Computed values

Compound; Symmetry; Theory; Volume [Å3/atom]; experiment
Cs2ZrTe3; C2/m; GGA-PBE; 52; -
Rb2LiNiF6; C2/m; r²SCAN+U; 14; -
ScNiGa; P-62m, hexagonal; r²SCAN; 15; -
Gd2LuAu2; P4/mbm, tetragonal; r²SCAN; 25; -
NaBSe2; Pmna, orthorhombic; r²SCAN; 26; -
Ni5SiSe2; I4/mmm, tetragonal; r²SCAN+rVV10; 14; -
Er5Rh2Zn2; I4/mmm, tetragonal; r²SCAN; 22; -
Li5Ca2Pu3N7; R3m; r²SCAN; 13; -
RhCuAl; P2/m; r²SCAN; 13; -
Ac2O2Te; I4/mmm, tetragonal; r²SCAN; 25; -
Sr2Co2O5; Cmcm; r²SCAN+U; 13; Sr2Co2O5 (Ima2): volume = 13.36 Å³/atom (diffraction)
NbS2Br2; C2/m; HSE06+D3; 23; -
CO2; Cmce, orthorhombic; PBE0; 18; CO2 (Pa-3): volume = 14.82 Å³/atom (150 K, diffraction)
ZrIr2Cu; I4/mmm; r²SCAN; 15; -
LiAlF4; P21/c, monoclinic; HSE06; 10; -
liberite (Li2BeSiO4); -; r²SCAN; 9; volume = 8.88 Å³/atom (diffraction)